Computed values

Task: estimate the PBEsol result for the (110) surface of Heusler LuCu2In (Fm-3m) (9.1 Å film).
Answer: work function φ 3.9 eV

Q: What does PBE+D3(BJ) give for a (100) slab of tetragonal BaCdPF (P4/nmm) (film 6.6 angstroms in thickness)?
A: The calculated minimum vertical band gap is 0.954 eV.

Task: estimate the PW91 result for tetragonal TaNbAl6 (P4/mmm).
Answer: near-Fermi-level density of states (DOS, window half-width ≈ 0.4 eV) 0.169 states/eV per atom

Task: estimate the HSEsol result for a (100) slab of rutile (titanium dioxide) (film 6.9 angstroms in thickness).
Answer: calculated minimum vertical band gap 3.707 eV
Measurements on bulk TiO2 (rutile, P42/mnm) find a smallest direct gap of 3.2 eV.

Q: What does r²SCAN give for a Bi_{Sn} center (site 2 of 2) in monoclinic Sn2Si3Ge5 (Cm) (1 of 6 replaced)?
A: The calculated gap between the highest occupied and lowest unoccupied levels is 0.000 eV.

Task: estimate the r²SCAN result for a 2D slab of monoclinic Ta2PdS6 (C2/m) (1-layer-thick film).
Answer: near-Fermi-level density of states (DOS, window half-width ≈ 0.2 eV) 0.109 states/eV per atom

Task: estimate the LDA result for O3-potassium chromium disulfide.
Answer: highest spin magnetic moment among all atomic sites 2.893 μB
In the lab, it shows an ordered moment of 3.04 μB (for Cr, powder neutron diffraction).

Q: What does PBE give for a Cd_{Tl} center in a sheet of TlGaSSe (25% Cd-doped) (remark: doubtful)?
A: The work function φ is 5.6 eV.

Task: estimate the r²SCAN result for a (110) slab of cubic platinum disulfide (PtS2) (Pa-3) (film 10.3 angstroms in thickness).
Answer: near-Fermi-level density of states (DOS, window half-width ≈ 0.2 eV) 0.520 states/eV per atom

Task: estimate the SevenNet-l3i5 (machine-learned potential) result for Cd9TeSe8 (Cm) (middle pair).
Answer: pair association energy (negative favors association) -0.017 eV

Task: estimate the rev-vdW-DF2 result for a (11-20) slab of rhombohedral CdHgZn3S5 (R3m) (film 5.9 angstroms in thickness) (remark: doubtful: it includes the strain energy of another functional's geometry).
Answer: surface energy γ 0.5 J/m^2

Task: estimate the PBEsol result for a (001) slab of powellite (calcium molybdate) (film 5.7 angstroms in thickness).
Answer: surface energy γ 0.4 J/m^2

Task: estimate the PBEsol result for a (010) slab of monoclinic zirconium titanate (ZrTiO4) (Pc) (film 9.9 angstroms in thickness).
Answer: calculated bandgap 3.6 eV
When bulk ZrTiO4 (alloy, Pbcn) is measured, the band gap is 3.65 eV (diffuse reflectance at room temperature).

Q: What does HSE06@PBE give for cubic NaBaPbReO6 (F-43m)?
A: The calculated bandgap is 3.5 eV.

Q: What does SevenNet-0 (machine-learned potential) give for rhombohedral InAlPBi (R3m)?
A: The mean atomic volume is 30 Å³/atom.

Q: What does PBE give for a (11-20) slab of trigonal CuZnS2 (P3m1) (film 5.5 angstroms in thickness)?
A: The near-Fermi-level density of states (DOS, window half-width ≈ 0.2 eV) is 0.840 states/eV per atom.

Q: What does r²SCAN give for a (110) slab of rocksalt yttrium bismuthide (Fm-3m) (film 13.2 angstroms in thickness)?
A: The surface energy γ is 1.0 J/m^2.

Task: estimate the r²SCAN result for a neutral V_{Mg} center (site 2 of 2) in rhombohedral Mg2TiSiO6 (R3) (periodic cell with 40 atoms).
Answer: total magnetization of the cell 2 μB and highest spin magnetic moment among all atomic sites 0.216 μB

Task: estimate the PBEsol result for a (100) slab of tetragonal TiNbO4 (I-4m2) (film 3.9 angstroms in thickness).
Answer: work function φ 4.0 eV

Q: What does PBE+D3(BJ) give for a sheet of MgZnCl4 (C2/m) (2 layers)?
A: The ionization energy is 7.9 eV.

Task: estimate the PBEsol result for Ga2Al3NP4 (Cm).
Answer: mean atomic volume 18 Å³/atom

Q: What does LDA give for a (11-20) slab of rhombohedral Zn2SSe (R3m) (film 3.9 angstroms in thickness)?
A: The electron affinity χ is 3.3 eV.

Task: estimate the PET-OMat-S+D3(BJ) (machine-learned potential) result for a neutral V_{Sn} center (6-fold site) in spinel tin nitride (Fd-3m) (28-atom host supercell, N-rich regime).
Answer: E_form 7.8 eV

Task: estimate the PBEsol result for a (11-20) slab of rhombohedral MgAl (R-3m) (film 9.2 angstroms in thickness).
Answer: work function φ 3.6 eV